Calculated properties

1. YCuTe2 [P3m1]: HSE06 theoretical band gap Eg 1.18 eV [observed: YCuTe2 (low-temperature trigonal, P-3m1): band gap 0.6 eV (ceramic)]
2. ordered CuIn0.5Al0.5Te2 [I-4]: HSE06 theoretical band gap Eg 1.56 eV
3. InMg2N [P63/mmc]: HSE06 theoretical band gap Eg 0.00 eV
4. CuGeON [Pmc21], spin-paired calculation: r2SCANh theoretical band gap Eg 2.05 eV
5. α-AgGaO2 [R-3m]: r2SCANh theoretical band gap Eg 1.89 eV [observed: band gap 2.5 eV (3-layer polytype, powder, diffuse reflectance)]
6. BiSnZnAs [Cc]: HSE06 (remark: without spin-orbit coupling) theoretical band gap Eg 0.08 eV
7. LaTlP2S6 [P21/c]: HSE06 theoretical band gap Eg 3.56 eV
8. Cd3In2Se6 [R3]: an optimally tuned hybrid with spin-orbit coupling theoretical band gap Eg 2.03 eV
9. Tc3K2S6 [C2/c]: HSE06 theoretical band gap Eg 1.75 eV
10. Al11Sc12SbN24 [Pm]: HSE06 theoretical band gap Eg 1.98 eV
11. HfCo3Si2 [C2/m]: r2SCAN theoretical band gap Eg 0.00 eV
12. ordered Hf0.25Ti0.75O2 [P-1]: HSE06 theoretical band gap Eg 4.01 eV